GFN1-xTB (tight binding) predicts that InGaAlP3 (Imm2) has a lowest q = 0 optical phonon frequency ν<sub>opt</sub> (minus sign if imaginary) of 66.52 cm^-1. PET-OMat-S+D3(BJ) (machine-learned potential) predicts that lanthanum(III) oxide (La<sub>2</sub>O<sub>3</sub>) (P6/mmm, No. 191) has an average volume per atom of 23 Å3/atom. Measurements on La2O3 (Ia-3) find a volume of 18.62 Å³/atom (diffraction). r²SCAN predicts that L12 Mg<sub>3</sub>In (Pm-3m, No. 221) has a density of states within about 0.2 eV of the Fermi energy of 0.372 states/eV per atom and an average v<sub>F</sub> of 10.54 10⁵ m/s. r²SCAN gives YScAl<sub>2</sub>O<sub>6</sub> (P-3m1, No. 164) (biaxially strained by +2.4% in the (10-10) plane, cell otherwise fixed) a strain energy of 16.71 meV per atom and an average of the two in-plane principal stresses (tension taken as positive) of 10.01 GPa. GGA-PBEsol gives LaNaO2 (R-3m) a theoretical band gap of 1.9 eV. HSE06@PBE gives SnGe3O8 (R-3) a theoretical direct band gap of 2.728 eV. revTPSS predicts that BiVN<sub>2</sub>F<sub>2</sub> (Cmmm, No. 65) (sheared by +6.75% between the [001] and [100] axes) has a theoretical band gap of 0.0 eV. r2SCAN+rVV10 predicts that NiMn (P4/mmm, No. 123) has an average volume per atom of 12 Å3/atom. In experiments on it, the volume is 11.89 Å³/atom (diffraction). r²SCAN predicts that ordered Ge<sub>0.25</sub>Si<sub>0.75</sub>C (Cm, No. 8) has a unit-cell edge length a of 9.236 Å, a lattice parameter b of 2.726 Å, a unit cell dimension c of 6.933 Å, a volumetric mass density of 3.912 g/cm^3, an average nearest-neighbor distance ⟨d<sub>NN</sub>⟩ of 1.762 Å and a β (conventional cell) of 94.80 °. r²SCAN gives TiBiFe2O6 (R3) (remark: not the ground state; doubtful: it includes the strain energy of another functional's geometry) a formation enthalpy of -1.9 eV per atom. GGA-PBEsol gives NaAlTe<sub>2</sub> (I4/mcm, No. 140) a formation enthalpy of -0.6 eV per atom. PBE+D3 predicts that Mg<sub>5</sub>ZnO<sub>6</sub> (P2/m, No. 10) (-3.6% strain along [001], no Poisson relaxation) has a theoretical direct band gap of 3.734 eV.